First-principles data

Formula	Space group	Case	Method	Result	measured
monoclinic elemental nitrogen (N)	P2<sub>1</sub>	at p = 4 GPa	LDA	volume 13.0 Å³ per atom	-
tetragonal CoNi<sub>12</sub>Au<sub>3</sub>	P4/mmm	in the CoNi<sub>12</sub>Cu<sub>3</sub> lattice	r²SCAN	bulk modulus 336 GPa	-
tetragonal FePdTi<sub>2</sub>	P4/mmm	-	MACE-MPA-0 (machine-learned potential)	shear modulus (Hill average) 42.64 GPa; Young's modulus (Hill average) 117.4 GPa; Poisson's ratio (Hill average) 0.377; longitudinal speed of sound in a polycrystal 5.396 km/s; transverse speed of sound in a polycrystal 2.397 km/s; elastic Debye temperature 330.8 K	-
Co4Ni3Pt	P2/m	-	SevenNet-l3i5 (machine-learned potential)	formation energy 0.00 eV per atom	-
tetragonal Li<sub>2</sub>MnCl<sub>4</sub>	I-42m	-	MACE-MPA-0 (machine-learned potential)	elastic constant C44 9.60 GPa; Poisson's ratio (Hill average) 0.285; longitudinal speed of sound in a polycrystal 3.333 km/s; transverse speed of sound in a polycrystal 1.827 km/s; elastic Debye temperature 205.6 K	-
monoclinic WMo<sub>3</sub>N<sub>4</sub>	C2/m	-	SevenNet-0 (machine-learned potential)	shear modulus (Hill average) 136.3 GPa; Young's modulus (Hill average) 362.0 GPa; Poisson's ratio (Hill average) 0.328; longitudinal speed of sound in a polycrystal 7.057 km/s; transverse speed of sound in a polycrystal 3.570 km/s; elastic Debye temperature 548.6 K	-
tetragonal AuBiOSe	P4/nmm	-	r²SCAN	volume 19.1 Å³ per atom	-
tetragonal CdHgZn<sub>2</sub>S<sub>4</sub>	I-42m	-	r²SCAN	mean electron effective mass 0.15 electron masses	-
monoclinic Ag<sub>3</sub>Sn<sub>2</sub>	C2/m	-	GGA-PBEsol	lowest optical phonon at the zone centre (negative if imaginary) -36.25 cm⁻¹	-
monoclinic Bi<sub>5</sub>SiS<sub>5</sub>	C2/m	-	LDA	density of states within about 0.4 eV of the Fermi level 0.353 states/eV per atom	-
Rb2InBiI6	Fm-3m	-	r²SCAN	onset of strong absorption (10 per μm) 1.323 eV; reflectance at 589 nm 36.41 %; refractive index at 589 nm 2.427; extinction coefficient at 589 nm 1.877; refractive index at 193 nm 2.303; extinction coefficient at 193 nm 0.695	-
triclinic C<sub>10</sub>H<sub>6</sub>Cl<sub>2</sub>N<sub>2</sub>O<sub>4</sub>	P-1	biaxially strained by -1% in the (001) plane	HSE06+D3(BJ)	volume 11.7 Å³ per atom	unstrained C10H6Cl2N2O4 (P-1): volume = 12.18 Å³/atom (230 K, diffraction)
orthorhombic TaPtTe<sub>5</sub>	Cmcm	-	r²SCAN+D3(BJ)	density of states within about 0.4 eV of the Fermi level 0.266 states/eV per atom	-
tetragonal molybdenum iron boride (Mo<sub>2</sub>FeB<sub>2</sub>)	P4/mbm	-	SevenNet-0 (machine-learned potential)	volume 10.5 Å³ per atom	volume = 10.60 Å³/atom (diffraction)
trigonal KMgBiI<sub>6</sub>	P312	-	PET-OMAD-S (machine-learned potential)	formation energy -1.03 eV per atom	-
tetragonal La<sub>2</sub>Ni<sub>4</sub>InSi<sub>3</sub>	P-4m2	-	GGA-PBEsol	volume 16.7 Å³ per atom	-